Computed values

Compound & Symmetry & System & Method & Remark & Calculated band gap E$_{g}$ [eV] & observed \\
\hline
InC & Fm-3m & on the lattice of InN & DFT-r2SCAN & - & 0.00 & - \\
TiTaCN & R3m, no. 160 & pressurized to 6 GPa & DFT-r2SCAN & - & 0.00 & - \\
ordered Zr$_{0.8}$Hf$_{0.2}$S$_{2}$ & Immm, no. 71 & - & r²SCAN+D3(BJ) & doubtful: the gap is so narrow that the bands may be crossed or inverted & 0.11 & - \\
B3 HfN & - & (110) biaxial strain, ε = +1% & DFT-PBEsol & - & 0.00 & unstrained HfN (Fm-3m): band gap 0 eV (a metal, no gap) \\
KLaRu$_{2}$O$_{6}$ & Imm2, no. 44 & - & DFT-HSE06 & doubtful: the run may have ended in a false, metastable or unconverged electronic or spin state & 0.00 & - \\
Pb$_{2}$HfTiO$_{6}$ & R3m, no. 160 & (11$\bar{2}$0) biaxial strain, ε = +1.5% & r²SCANh & - & 3.78 & - \\
MoWS$_{2}$Se$_{2}$ & P$\bar{6}$m2, no. 187 & - & DFT (LDA) & - & 0.75 & MoWS2Se2 (alloy, P63/mmc): optical gap 1.74 eV (nanostructure, UV-Vis absorbance) \\
ordered Sn$_{0.5}$Ge$_{0.5}$O$_{2}$ & P2$_{1}$/c, no. 14 & (001) biaxial strain, ε = +3% & HSE06@PBE & - & 2.17 & - \\
NbMnPb & P$\bar{6}$2m, no. 189 & in the unit cell of NbMnGe & LAK & - & 0.00 & - \\
Au4Ga4SSe7 & P3m1 & - & PBE+D3(BJ) & - & 0.00 & - \\
FeSb$_{3}$ skutterudite & - & +3% shear deformation between [110] and [001] & DFT-PBEsol & - & 0.00 & FeSb3 (skutterudite, Im-3): band gap 0.02 eV (approximate, from transport; annealed multilayer film, electrical transport) \\
Ca$_{3}$WO$_{6}$ & R$\bar{3}$, no. 148 & - & HSE03 & - & 4.41 & Ca3WO6 (P21/c): band gap 3.6 eV (powder, diffuse reflectance) \\
CdHgZn$_{2}$S$_{4}$ & Cm, no. 8 & ε$_{biax}$ = -3.6% in the (010) plane, all other strains zero & PBE0@PBE & - & 2.78 & - \\
WMo3S3Te5 & Pm & +0.8% biaxial strain in the (001) plane & DFT-r2SCAN & - & 0.70 & - \\
InSbSeTe2 & - & sheet, +0.5% biaxial strain in its plane & DFT (LDA) & - & 0.53 & - \\
YScInN$_{3}$ & Imm2, no. 44 & - & rSCAN & - & 1.60 & - \\
2H-GaP & - & (0001) biaxial strain, ε = -0.75% & GW (G0W0@PBEsol) & - & 2.03 & GaP (P63mc): band gap 2.19 eV (nanostructure, film, 10 K, photoluminescence excitation) \\
AlBN$_{2}$ & Cm, no. 8 & - & HSE06@PBE & - & 3.70 & - \\
SnHfO$_{3}$ & R$\bar{3}$, no. 148 & (0001) biaxial strain, ε = +3% & DFT-HSE06 & - & 3.27 & - \\
KO$_{3}$Br & R3m, no. 160 & ε$_{biax}$ = -3% in the (0001) plane, all other strains zero & GW (G0W0@PBE) & - & 6.34 & - \\
TiPt$_{2}$S$_{2}$Se$_{4}$ & - & two-dimensional (2D) nanosheet & DFT-HSE06 & - & 1.38 & - \\
Ge$_{2}$SbAuTe$_{5}$ & P3m1, no. 156 & - & DFT-PBE & - & 0.00 & - \\
ZrS$_{2}$ & P$\bar{3}$m1, no. 164 & - & DFT (LDA) & - & 0.46 & band gap 1.68 eV (n-type) \\
NbCl$_{5}$ & P2$_{1}$/c, no. 14 & - & DFT-HSE06 & - & 3.24 & NbCl5 (C2/m): band gap 2.7 eV \\